Q: What does PBE give for the (11-20) ordered Mg0.5Cd0.25Zn0.25O surface (space group R3m, rhombohedral) (6.2 Å film)?
A: The electron affinity is 4.08 eV.

Q: What does PBE+D3 give for the (010) CdHgZnS3 surface (space group Cm, monoclinic) (4.1 Å film)?
A: The electron affinity is 3.52 eV.

Q: What does WC give for a neutral Hg vacancy in CdHgTe2 (space group R3m) (28-atom cell) (remark: doubtful: the moment doesn't fit the electron count, so bands are partly filled on this k-mesh)?
A: The cell spin magnetic moment is 0.577 μ_B and the maximum site-projected spin moment is 0.073 μ_B.

Task: estimate the PBE result for the (0001) Nb3Te4 surface (space group P63/m, hexagonal) (7.3 Å film).
Answer: WF 4.41 eV

Q: What does PET-OMAD-S (machine-learned potential) give for a Bi atom occupying a Pb lattice site (Bi_Pb) in ordered PbS0.5Se0.5 (space group R-3m, rhombohedral) (under +1.5% of biaxial strain in the (0001) plane ({111} on the underlying cubic axes), 1 in 14)?
A: The energy of substitution is 0.58 eV.

Task: estimate the r2SCAN result for a Ni atom occupying a Pt lattice site (Ni_Pt) in RhPt (space group R-3m, rhombohedral) (25% Ni).
Answer: average DOS within approximately ±0.4 eV of the Fermi level 1.286 states/eV per atom, spin polarization around the Fermi energy -13.94 % and maximum site-projected spin moment 1.143 μ_B

Task: estimate the PBEsol result for the (11-20) MnZnS2 surface (space group P3m1, trigonal) (5.8 Å film) (remark: not the ground state).
Answer: calculated bandgap energy 0.38 eV

Task: estimate the PBEsol result for the (110) quaternary Heusler VFeCoAl surface (6.0 Å film).
Answer: WF 4.80 eV

Q: What does PBE give for the (001) CoAl2 surface (space group P2/m, monoclinic) (12.7 Å film)?
A: The surface energy σ is 1.64 J m⁻².

Q: What does PBE+D3 give for the (110) Li3Cd surface (space group Fm-3m, cubic) (4.7 Å film)?
A: The WF is 2.83 eV.

Q: What does PBEsol give for a Ge atom occupying a Si lattice site (Ge_Si) (next to 1 Mo, 6 Si, 4 Ti and 1 W) in ordered TiW0.5Mo0.5Si2 (space group Pmm2, orthorhombic) (under +1.5% of biaxial strain in the (001) plane (on the ordered crystal's own axes), 6.25% Ge)?
A: The lattice parameter a is 3.095 angstrom, the b is 8.126 angstrom, the cell length c is 4.643 angstrom, the mean dopant-site bond length (CN = 12) is 2.782 angstrom and the change in average atomic volume is 0.512 %.

Q: What does PBE give for W3VO8 (space group Cm, monoclinic)?
A: The average DOS within approximately ±0.4 eV of the Fermi level is 0.333 states/eV per atom.

Q: What does PBEsol give for the (001) surface of NaH (space group Fm-3m) (16.8 Å film)?
A: The electron affinity is 0.89 eV.

Q: What does PBEsol give for Ni3Pt5GeSi3 (space group Pm, monoclinic) (remark: doubtful: it includes the strain energy of another functional's geometry)?
A: The mixing enthalpy with respect to Pm Ni8GeSi3 and Pm Pt8GeSi3 is 39.19 meV per atom.

Q: What does LDA give for NbW (space group Pm, monoclinic)?
A: The average DOS within approximately ±0.4 eV of the Fermi level is 0.610 states/eV per atom.

Task: estimate the r2SCAN+D3(BJ) result for monoclinic KO3Cl (remark: doubtful: it includes the strain energy of another functional's geometry).
Answer: formation enthalpy -0.88 eV/atom
When it is measured, the formation enthalpy is -397.7 kJ/mol, or -0.8244 eV/atom (298.15 K, National Bureau of Standards evaluation of thermochemical measurements).

Task: estimate the LDA result for the (11-20) IrCuAl3 surface (space group P3m1, trigonal) (8.4 Å film).
Answer: WF 4.86 eV

Task: estimate the r2SCAN+rVV10 result for a B atom occupying a Ge lattice site (B_Ge) in ScGaGeSiO7 (space group P1, triclinic) (1 in 4).
Answer: cell spin magnetic moment 1 μ_B and maximum site-projected spin moment 0.456 μ_B

Q: What does LDA give for TiNiSi2 (space group Pmmn, orthorhombic) (remark: doubtful: it includes the strain energy of another functional's geometry)?
A: The formation enthalpy is -0.59 eV/atom.

Q: What does PBEsol give for a Bi atom occupying a Ge lattice site (Bi_Ge) (site 2 of 6) in ordered Si0.5Ge0.5 (space group Cm, monoclinic) (8.33% Bi)?
A: The lattice parameter a is 9.693 angstrom, the b is 3.945 angstrom, the cell length c is 15.36 angstrom, the mean dopant-site bond length (CN = 4) is 2.675 angstrom and the change in average atomic volume is 3.153 %.

Task: estimate the PBE+D3 result for Sb substituting for Si (site 2 of 2) in alpha-Si3N4 (space group P31c) (1 in 12) (remark: doubtful: it includes the strain energy of another functional's geometry).
Answer: energy of substitution 7.17 eV

Task: estimate the PBE result for the (110) TiS2 surface (space group I-42d, tetragonal) (7.6 Å film) (remark: doubtful: the cells may differ in a second way, such as a distortion that only some of them made, so their differences needn't come from the stated change).
Answer: calculated direct gap Eg,dir 1.193 eV

Q: What does PBEsol give for the (001) surface of PdNiSi2 (space group P21) (4.6 Å film)?
A: The WF is 4.81 eV.

Q: What does PET-OMat-S (machine-learned potential) give for a neutral Rh antisite on the Co site (Rh_Co) in RhCoAl2 (space group P4/mmm, tetragonal) (32-atom cell, from the pure elements)?
A: The energy of formation is -0.88 eV.

Q: What does PBE give for YAlSi (space group Cmcm, orthorhombic)?
A: The average DOS within approximately ±0.2 eV of the Fermi level is 0.280 states/eV per atom.

Q: What does PET-OMAD-S+D3(BJ) (machine-learned potential) give for ordered HfS1.5Se0.5 (space group Cm, monoclinic)?
A: The frequency of the lowest Γ-point optical mode (negative values denote imaginary frequencies) is 61.38 1/cm.

Q: What does r2SCAN give for YSc5N6 (space group C2/m)?
A: The mean atomic volume is 12.0 Å3/atom.

Task: estimate the rVV10 result for a neutral vacancy on the Sn sublattice (V_Sn) in ordered Sn0.5Ge0.5O2 (space group P-3m1, trigonal) (24-atom cell, from the pure elements).
Answer: energy of formation 9.44 eV

Task: estimate the PBEsol result for a neutral vacancy on the Ge sublattice (V_Ge) in scheelite ZrGeO4 (24-atom cell).
Answer: mean outward displacement of first-shell atoms from the defect site 0.175 angstrom and max. displacement of host atoms 0.191 angstrom

Q: What does PBEsol give for ordered Ga0.8Al0.2P0.8Sb0.2 (space group Cm, monoclinic)?
A: The reciprocal of the direction-averaged inverse hole effective mass is 0.290 m0.

Q: What does PET-MAD-S 1.6 (machine-learned potential) give for the (11-20) surface of LaCuOS (space group P-6m2) (8.0 Å film)?
A: The surface energy σ is 0.25 J m⁻².

Task: estimate the PW91 result for PtCu (space group P-6m2, hexagonal).
Answer: mean Fermi speed 7.407 10⁵ m/s